- delta′-Al3Li in Pm-3m, no. 221: r2SCAN bulk modulus K 70 GPa
- rock-salt lanthanum monosulfide in Fm-3m, no. 225, spin polarisation off: r²SCAN+rVV10 average volume per atom 25.2 A^3/atom [expt.: LaS (Fm-3m): volume = 24.24 Å³/atom (diffraction)]
- Hf3O in R-3c: r2SCAN formation enthalpy -1.46 eV per atom
- monoclinic Cu4GeS4 in P2_1/c, no. 14: HSE06 formation enthalpy -0.38 eV per atom
- monoclinic CrP2O7 in P2_1, no. 4: r²SCAN+U bulk modulus K 70 GPa
- orthorhombic Ti5P3 in Pnma, no. 62, interstitial B atom (B(i)): r2SCAN B–host binding energy for a single guest atom -0.98 eV, ΔV on adding one B atom 7.7 Å^3, ΔM_tot of the cell on adding one B atom 0.00 μB
- hexagonal ordered Zr0.25Ti0.75(11-21) surface in P6_3/mmc, no. 194: PBEsol surface energy per unit area 2.12 J m⁻²
- Sn(SCN)F in Pnma: r²SCAN+rVV10 formation enthalpy -0.65 eV per atom
- tetragonal Cu3Pd4Ge in I4/mmm, no. 139: r2SCAN formation enthalpy -0.27 eV per atom
- triclinic Be7Cd16PbO24 in P1, no. 1, spin polarisation off: r²SCANh volumetric mass density 6.73 g/cm3
- Cu2BeGeTe4 in I-4: HSE06 theoretical E_g 0.66 eV
- Cu9Al27As18TeSe17 in Pmm2: r²SCANh average volume per atom 22.3 A^3/atom
- ScTe in P63/mmc: PBEsol average volume per atom 24.4 A^3/atom [expt.: volume = 24.71 Å³/atom (293 K, diffraction)]
- triclinic WLa4Si5O18 in P1, no. 1: r2SCAN average volume per atom 14.3 A^3/atom
- orthorhombic Rh6Mg5Ge in Immm, no. 71: r2SCAN average volume per atom 14.4 A^3/atom
- cubic ordered Ge0.125Si0.875 in P-43m, no. 215, interstitial Sn atom (Sn(i)): a hydrogen-like model (on r²SCAN's band mass) (remark: a hydrogen-like estimate) donor ionisation energy E_C − E_D calculated with DD-RSH-CAM 0.03 eV, deepest defect level from the nearest band edge (DD-RSH-CAM) 0.13 eV
- fluorite-type Sn2Pt(331) surface: LDA electron work function 4.57 eV
- tetragonal NbScSb(001) surface in I4/mmm, no. 139: r2SCAN surface energy per unit area 0.82 J m⁻²
- TbAsO4 in I41/amd: r2SCAN (remark: 4f levels left out) theoretical E_g 4.84 eV
- monoclinic ordered BeGeAs0.5P1.5(40-1) surface in C2, no. 5: r2SCAN surface energy per unit area 1.15 J m⁻²
- triclinic Ga7ReB8F32 in P1, no. 1: HSEsol formation enthalpy -2.47 eV per atom
- orthorhombic Sn2InNa in P2_12_12_1, no. 19: r2SCAN average volume per atom 30.0 A^3/atom
- monoclinic HfNa2Te3 in C2/m, no. 12: r²SCAN+rVV10 volumetric mass density 5.76 g/cm3, E_compound − E_competing phases -50 meV per atom, cohesive energy 3.84 eV per atom
- Pd7Se4 in P21212: r²SCAN+rVV10 volumetric mass density 9.27 g/cm3, E_compound − E_competing phases -8 meV per atom, cohesive energy 4.12 eV per atom, N(E_F) 0.44 per eV per atom [expt.: density = 9.39 g/cm³ (annealed at 405 C)]